* trilithium phosphide (space group P6₃/mmc): HSE06+D3 volume per atom 13.2 Å3/atom [measured: volume = 14.63 Å³/atom (167 K, diffraction)]
* La4As2O9 (space group P1): r2SCANh computed minimum direct energy gap 4.20 eV, computed SOC-corrected band gap 3.94 eV, calculated density 4.74 g/cm³, E_compound − E_competing phases 134 meV atom⁻¹
* Hg₁₂Mg (space group Im3̄): DFT-PBEsol volume per atom 23.0 Å3/atom
* Au₂PtMgO₄ (space group C2/m): DFT-HSE06 enthalpy of formation -0.93 eV/atom
* LuMn6Sn6 (space group P6/mmm), (10-11) surface: DFT-r2SCAN workfunction 4.36 eV
* La2Zr2O5S2 (space group I4/mmm): DD-RSH-CAM with spin-orbit coupling computed energy by which the lowest direct gap exceeds the band gap with the DD-RSH-CAM functional 0.00 eV
* ZnLa₂O₄ (space group Cmce): HSEsol volume per atom 13.6 Å3/atom
* Pd₄Zr₃Ge₄ (space group Immm): DFT-r2SCAN bulk elastic modulus 160 GPa
* BaAuSn (space group Imm2): r2SCAN+rVV10 elastic shear modulus 28 GPa, Young's modulus 70 GPa
* Ba₃Si₂As₄ (space group C2/c): DFT-HSE06 computed minimum direct energy gap 1.46 eV, calculated density 4.62 g/cm³, E_compound − E_competing phases -20 meV atom⁻¹
* CaPtAl6 (space group P4/mmm), (103) surface: DFT-r2SCAN specific surface energy 1.21 J/m^2
* corundum (aluminum(III) oxide), temperature: 900: Boltzmann equation in r2SCAN orientation-averaged phonon thermal conductivity at 900 K from r²SCAN Boltzmann transport calculations 10.41 W/(m·K), lowest principal lattice thermal conductivity at 900 K from the phonon Boltzmann equation with r2SCAN force constants 10.21 W/(m·K), ratio of largest to smallest principal lattice thermal conductivity at 900 K from the phonon Boltzmann equation at the r²SCAN level 1.06, average phonon broadening relative to mode frequency at 900 K from the BTE with the r2SCAN functional 2.87 %, fractional contribution of intermode tunnelling to κph at T = 900 K from the phonon Boltzmann equation in r2SCAN 13.23 %
* stannite InZn₂CuS₄ (space group I4̄2m): r2SCAN+rVV10 enthalpy of formation -0.80 eV/atom
* OsRb₂O₂F₄(111) surface (space group C2/m): r2SCAN+rVV10 specific surface energy 0.31 J/m^2
* La2CoSb4 (space group P-4m2): DFT-r2SCAN magnetization M 0.00 Bohr magnetons per atom
* ilmenite-type LiAsO3 (space group R-3): DFT-HSE06 computed minimum direct energy gap 6.06 eV